DFT results

SnO [Pmn21]
functional: rev-vdW-DF2
mean atomic volume: 19 Å^3/atom
experiment: SnO (P4/nmm): volume 17.48 Å³/atom (diffraction)

TiAl2 [Cmmm], +2% uniaxial strain along [010]
functional: DFT (r2SCAN)
mean atomic volume: 16 Å^3/atom
experiment: unstrained TiAl2 (Cmmm): volume 16.09 Å³/atom (diffraction)

ferroelectric LiNbO3 [R3c]
functional: PET-OMAD-S (machine-learned potential)
mean atomic volume: 11 Å^3/atom
experiment: volume 10.62 Å³/atom (293 K, diffraction)

L10 NiFe [P4/mmm], -1.6% uniaxial strain along [001]
functional: EAM (force field)
mean atomic volume: 11 Å^3/atom
experiment: unstrained NiFe (P4/mmm): volume 11.49 Å³/atom (diffraction)

YGaN2 [P3m1], +2.4% equibiaxial strain in (0001)
functional: DFT-PBEsol
mean atomic volume: 15 Å^3/atom

ZnO [P42/mnm]
functional: DFT (LDA)
mean atomic volume: 12 Å^3/atom
experiment: ZnO (P63mc): volume 11.80 Å³/atom (diffraction)

Ta6NbC7 [R-3m], pressurized to 6 GPa
functional: DFT (r2SCAN)
mean atomic volume: 11 Å^3/atom

ordered Sn0.125Si0.375Ge0.5 [P1], Cm atomic arrangement with 42% mixed pairs
functional: GFN1-xTB (tight binding)
mean atomic volume: 24 Å^3/atom

ordered BaSe0.5S0.5 [P4/mmm], +1.2% equibiaxial strain in (001)
functional: MACE-MPA-0+D3(BJ) (machine-learned potential)
mean atomic volume: 35 Å^3/atom

LaCeBr6 [P-6], +3% uniaxial strain parallel to [0001]
functional: DFT-PBE
mean atomic volume: 32 Å^3/atom

ordered Sn0.75Si0.25C [P-43m], -1.6% equibiaxial strain in (001)
functional: LAK
mean atomic volume: 15 Å^3/atom

InAlAsSb [R3m]
functional: PET-OMAD-S (machine-learned potential)
mean atomic volume: 28 Å^3/atom